Simulation summary

Q: What does LDA give for TlCuO (Cmme) (remark: doubtful: it includes the strain energy of another functional's geometry)?
A: The formation energy is -0.47 eV per atom.

Q: What does LDA give for trigonal GaAl5As6 (#156)?
A: The calculated band gap Eg is 1.08 eV.

Task: estimate the PBE result for trigonal Pb3S2Se (#164).
Answer: calculated lowest direct bandgap 0.411 eV

Q: What does PBEsol give for monoclinic PtNiGeSi (#6)?
A: The formation energy is -0.55 eV per atom.

Task: estimate the PBE result for tetragonal Na2ClF (#123).
Answer: V/N 18.7 Å^3/atom

Task: estimate the PBEsol result for hexagonal TiO2 (#180) (remark: doubtful: it includes the strain energy of another functional's geometry).
Answer: relative energy vs. the P3121 polymorph -0.06 meV atom⁻¹

Q: What does PBEsol give for monoclinic SiC (#9)?
A: The V/N is 10.8 Å^3/atom.
Experiment gives SiC (R3m) a volume of 10.36 Å³/atom (diffraction).

Task: estimate the r2SCAN result for Sc2AlGaN4 (Pmmm) (remark: without LO-TO splitting).
Answer: highest optical phonon frequency at Γ 720 cm⁻¹

Q: What does GFN1-xTB (tight binding) give for a free-standing 2D crystal of WSSe (strained +1.6% along both in-plane axes)?
A: The calculated lowest direct bandgap is 1.850 eV.

Q: What does PET-OMat-S (machine-learned potential) give for NaPtGe3 (I4mm)?
A: The C44 is 15.64 GPa.

Q: What does PBEsol give for orthorhombic PtGe2 (#58) (biaxially strained by -2% in the (001) plane)?
A: The V/N is 17.3 Å^3/atom.
Experiment gives unstrained PtGe2 (Pnnm) a volume of 17.39 Å³/atom (diffraction).

Task: estimate the PBE+D3(BJ) result for hexagonal WMoSe4 (#187) (biaxially strained by -1.6% in the (0001) plane).
Answer: strain perpendicular to the (0001) plane 0.662 %

Task: estimate the PBEsol+D3(BJ) result for cubic K4SnS4 (#215) (biaxially strained by +0.75% in the (001) plane).
Answer: CBM effective mass 0.44 m0

Q: What does HSE06 give for hexagonal MoSn2 (#180) (+1.6% biaxial strain parallel to (0001), zero out-of-plane strain) (remark: doubtful: the step to a band edge, which was taken from another method's bands, may not hold here)?
A: The calculated band gap Eg is 0.65 eV.

Task: estimate the PBEsol+D3(BJ) result for orthorhombic Zn4SeTe3 (#25).
Answer: calculated band gap Eg 1.11 eV

Task: estimate the PBEsol result for tetragonal Pb2ZrTiO6 (#123) (lattice fixed to that of Ba2ZrTiO6).
Answer: CBM effective mass 0.27 m0

Q: What does HSE06 give for CdO (F-43m)?
A: The calculated band gap Eg is 0.99 eV.
As measured, CdO (phase not stated) has a band gap of 0.84 eV (100 K, indirect, thermoreflectance).

Q: What does MACE-MPA-0 (machine-learned potential) give for tetragonal CeRu2Si2 (#139)?
A: The V/N is 17.2 Å^3/atom.
When it is measured, the volume is 17.15 Å³/atom (diffraction).

Q: What does HSE06@PBE give for tetragonal ZrO2 (biaxially strained by +1% in the (001) plane)?
A: The calculated band gap Eg is 5.85 eV.
In the lab, unstrained ZrO2 (tetragonal, P42/nmc) shows a band gap of 5.8 eV.

Task: estimate the HSE06 result for WSeO6 (P4mm).
Answer: calculated band gap Eg 1.89 eV

Task: estimate the PBEsol result for MgCdSe2 (P3m1) (P3m1 order with 12% unlike pairs) (remark: doubtful: it includes the strain energy of another functional's geometry).
Answer: relative energy E_rel (reference: P63mc ordering) 3.131 meV atom⁻¹

Q: What does PBEsol give for tetragonal Na4BaN2 (#141) (P = 2 GPa)?
A: The calculated band gap Eg is 0.00 eV.

Task: estimate the PBEsol result for orthorhombic Fe2CoPd (#38) (lattice fixed to that of Fe2CoNi).
Answer: calculated band gap Eg 0.00 eV

Q: What does PBE+D3(BJ) give for tetragonal BaSnO2Se (#123)?
A: The total DOS at the Fermi energy is 0.205 states/eV per atom.

Task: estimate the r2SCAN result for tetragonal Mn3Ru3In2C2 (#99) (remark: doubtful: it includes the strain energy of another functional's geometry).
Answer: relative energy E_rel (reference: P-4m2 ordering) -35.31 meV atom⁻¹

Q: What does HSE06@PBE give for MgZnO2 (P-6m2)?
A: The calculated band gap Eg is 3.00 eV.
Measurements on Mg0.5Zn0.5O (alloy) find a band gap of 4.5 eV (film).

Q: What does HSE06@PBE give for GeSi2N4 (Pm) (+0.75% biaxial strain in the (100) plane)?
A: The calculated band gap Eg is 4.84 eV.

Q: What does PBEsol give for zinc-blende AlAs (biaxially strained by +1.6% in the (110) plane)?
A: The hole conductivity effective mass (directional harmonic mean) is 0.220 m0.

Task: estimate the PET-OMAD-S (machine-learned potential) result for orthorhombic Sc3AlN4 (#65) (biaxially strained by +0.8% in the (001) plane).
Answer: strain energy Es 1.987 meV atom⁻¹ and average of the two in-plane principal stresses (tension taken as positive) 3.752 GPa

Task: estimate the GW (G₀W₀@PBE) result for zinc-blende GaAs (F-43m).
Answer: calculated lowest direct bandgap 1.343 eV
In the lab, it shows a band gap of 1.42 eV (300 K, bulk).

Task: estimate the r2SCAN result for orthorhombic BaPbZr2O6 (#38) (P = 3 GPa).
Answer: CBM effective mass 0.64 m0

Q: What does SevenNet-l3i5 (machine-learned potential) give for cubic NiO (#225) (remark: not the ground state)?
A: The polycrystalline longitudinal sound velocity is 6.448 km s⁻¹, the aggregate shear-wave velocity VS is 3.547 km s⁻¹ and the ΘD (elastic) is 557.5 K.
As measured, it has a longitudinal speed of sound of 6.58 km/s (298 K), a transverse speed of sound of 3.68 km/s (293 K) and a Debye temperature of 579 K (298 K, from elastic constants, sound velocities).